Calculated properties

1. C2Si3 in Imm2: optB88-vdW (remark: doubtful: it relaxed to a cell whose proportions differ from the given one's by over 8%) average volume per atom 12 Å³ per atom
2. SnCoCu2S4 in Fmm2, +3% uniaxial strain along [001]: DFT (PBEsol) longest center-to-vertex distance in the Co coordination polyhedron 2.218 Å, average transverse strain -1.116 %
3. TiSSe in P3m1, on the lattice of SnSSe: PBE+D3(BJ) compression modulus 10 GPa
4. ZnMgO2 in P3m1, +1% biaxial strain in the (0001) plane: GW (G0W0 from PBE) computed minimum direct band gap 3.382 eV; vs measured: ZnMgO2 (alloy, P63mc): band gap 4.5 eV (film)
5. Bi2MnP2I2 in R-3m, -1.5% biaxial strain in the (0001) plane: DFT (LDA) maximum local spin moment 3.910 μB, strain energy per atom 3.323 meV/atom, average of the two in-plane principal stresses (tension taken as positive) -1.354 GPa
6. Zn4GeSiO8 in I-4, +2% uniaxial strain along [110], other dimensions held: DFT (PBE) strain energy per atom 2.836 meV/atom, uniaxial normal stress (compression negative) 3.715 GPa
7. tetragonal HgAg2I4, +2.4% biaxial strain in the (001) plane: GFN1-xTB (tight binding) average volume per atom 38 Å³ per atom; vs measured: unstrained HgAg2I4 (I-4): volume 36.01 Å³/atom (diffraction)
8. SnC7 in P-43m: DFT (r2SCAN) softest optical mode frequency at q = 0 (negative if unstable) 311.5 cm^-1
9. cubic PbTiO3 in Pm-3m, started as Pm-3m: WC (remark: doubtful: it includes the strain energy of another functional's geometry) ΔE (vs. P4mm phase) 12.23 meV/atom
10. ZrSi in Cmmm, on the lattice of TiSi: DFT (LDA) compression modulus 289 GPa
11. Nb6TaN7 in P-6m2, +2.4% biaxial strain in the (0001) plane: DFT (PBE) ε_zz (z normal to the (0001) plane) -0.752 %
12. In4PAs2Sb in Cm, -1.5% biaxial strain in the (001) plane: revPBE+D3(BJ) strain energy per atom 3.356 meV/atom, average of the two in-plane principal stresses (tension taken as positive) -1.291 GPa
13. AlMn3Mg2Te8 in R-3m: DFT (r2SCAN) DOS within ~0.4 eV of E_F 0.299 states/eV per atom, electron spin polarization in an energy window around E_F 93.04 %, maximum local spin moment 3.887 μB
14. Zn2STe in P3m1: DFT (PBEsol) (remark: doubtful: the gap is so narrow that the bands may be inverted) electron effective mass m* 0.12 m_0
15. Mn2SeTe in C222: DFT (PBE) maximum local spin moment 4.429 μB
16. Ba4MnTaO8 in Cmmm: PBE+U average volume per atom 16 Å³ per atom
17. zinc-blende CdTe: DFT (PBE) electron effective mass m* 0.05 m_0; vs measured: electron mass 0.096 m_e (cubic)
18. Zr2TiHfO8 in P-42m, -2% uniaxial strain along [001]: DFT (PBEsol) strain energy per atom 4.628 meV/atom, uniaxial normal stress (compression negative) -7.060 GPa
19. wurtzite SiGe in P63mc: DFT (PBEsol) VRH shear modulus G 57.04 GPa, polycrystalline Young's modulus (Hill) 138.7 GPa, single-crystal elastic constant C11 167.3 GPa, single-crystal elastic constant C12 45.18 GPa, single-crystal elastic constant C13 28.74 GPa
20. Ni3Co3Fe2 in Pmmm, -1.2% uniaxial strain along [100]: DFT (PBE) DOS within ~0.2 eV of E_F 0.843 states/eV per atom, electron spin polarization in an energy window around E_F -63.08 %, maximum local spin moment 2.704 μB, strain energy per atom 0.684 meV/atom, uniaxial normal stress (compression negative) -1.492 GPa
21. SnPbNF, nanosheet, +1.2% biaxial strain in its plane: WC (remark: doubtful: it relaxed to a cell whose proportions differ from the given one's by over 8%) DOS within ~0.2 eV of E_F 0.495 states/eV per atom, strain energy per atom 1.591 meV/atom, average in-plane stress σ_2D (+ tensile, − compressive) 0.529 N/m
22. PbGaTe in R-3m: DFT (LDA) (remark: without LO-TO splitting) highest optical phonon frequency at Γ 219 cm^-1
23. WBa3S6 in Fm-3m: DFT (PBE) formation energy from the elements -1.2 eV atom⁻¹
24. SnCdN2 in P3m1, at 3 GPa: PBE+D3(BJ) DOS within ~0.2 eV of E_F 0.164 states/eV per atom, average electron speed at the Fermi level 1.812 10⁵ m/s